Simulation summary

## n-butane (C4H10), pressure: 3 GPa
HSE06+D3 results
remark: doubtful
hole mass (harmonic mean over directions): 4.978 m_e

## Ba3Mn2FeO9 (P3m1)
DFT-PBEsol results
formation energy: -2.12 eV per atom

## Mg4Pt3Zn (No. 123)
DFT-PBEsol results
volume: 15.6 Å³ per atom

## FeHf2KO6 (No. 38)
DFT-r2SCAN results
remark: not the ground state
formation energy: -2.82 eV per atom

## AlCa2Zn7 (No. 115)
SevenNet-0 (machine-learned potential) results
shear modulus (Hill average): 13.12 GPa
Young's modulus (Hill average): 36.40 GPa
elastic constant C11: 62.28 GPa
elastic constant C12: 43.48 GPa
elastic constant C13: 51.36 GPa
elastic constant C33: 81.23 GPa

## Ti4Mg3 (I4/mmm)
DFT-r2SCAN results
density of states within about 0.2 eV of the Fermi level: 0.529 states/eV per atom

## CaGe2MgP4 (No. 82), cell parameters taken from CaMgSi2P4
r²SCAN+D3(BJ) results
calculated band gap: 1.23 eV

## Al2CoHf2Ir2Ni (No. 115), -2% uniaxial deformation along [100]
DFT-r2SCAN results
density of states within about 0.2 eV of the Fermi level: 0.409 states/eV per atom
spin polarisation near the Fermi level: 33.23 %
largest spin moment on one atom: 1.402 μB
energy relative to the unstrained cell: 3.680 meV/atom
uniaxial stress, positive in tension: -4.153 GPa

## AgAuLa2O4 (No. 2), -1% uniaxial deformation along [010]
PBEsol+D3(BJ) results
calculated band gap: 1.79 eV

## BaN2Zr (No. 129), under uniaxial strain of +3% in the [001] direction, other dimensions fixed
DFT-HSE06 results
calculated band gap: 2.18 eV
measured: unstrained BaN2Zr (P4/nmm): band gap 1.97 eV (polycrystal, optical absorption edge)

## Ca2NiN2 (C2/m), +1% uniaxial strain along [010]
optB88-vdW results
density of states within about 0.2 eV of the Fermi level: 0.378 states/eV per atom

## Zr3Ga3Al2 (Pmmm)
PET-OMAD-S (machine-learned potential) results
volume: 17.7 Å³ per atom

## 4H-S2Sn (No. 186), pressure: 8 GPa
r²SCAN+rVV10 results
calculated band gap: 0.98 eV
measured: S2Sn (4-layer polytype, P63mc) at ambient pressure: band gap 2.22 eV (optical absorption)

## Ga2Ge2S5 (No. 164), -3.6% (0001) biaxial strain
r²SCAN+rVV10 results
lattice constant a: 3.500 Å
lattice constant c: 15.41 Å
density: 4.522 g/cm³
mean distance to the nearest neighbour: 2.472 Å
shortest distance from S to its first shell of neighbours: 2.322 Å
longest distance from S to its first shell of neighbours: 2.649 Å

## Hg5PbS4Se2 (No. 156), cell parameters taken from PbCd5S4Se2
DFT-HSE06 results
calculated band gap: 0.39 eV

## CuFeS2 (I-4), +4.5% uniaxial strain along [001]
DFT-PBEsol results
net magnetic moment: 0.00 μB per atom

## RbHg4Bi3 (P4/mmm)
SevenNet-l3i5 (machine-learned potential) results
volume: 34.7 Å³ per atom

## C4H5BrClN3 (No. 2), pressure: 0.5 GPa
HSE06+D3(BJ) results
calculated band gap: 3.39 eV

## TbTe (Fm-3m), -2% biaxial strain in the (110) plane
DFT-HSE06 results
calculated band gap: 0.00 eV

## Zn5S3Se2 (R3m), -2.25% uniaxial strain along [0001]
Stillinger-Weber (force field) results
energy relative to the unstrained cell: 3.236 meV/atom
uniaxial stress, positive in tension: -2.222 GPa

## HgNaPbSb (No. 216)
LAK results
formation energy: -0.16 eV per atom

## O2Si (No. 1)
Tersoff (force field) results
volume: 18.6 Å³ per atom
measured: volume 14.74 Å³/atom (diffraction)

## Mo13TaTi2 (No. 123)
r²SCAN+SOC results
remark: doubtful
density of states within about 0.4 eV of the Fermi level: 0.560 states/eV per atom

## Br4HgPbTl2 (No. 12)
DFT-r2SCAN results
calculated smallest direct gap: 2.598 eV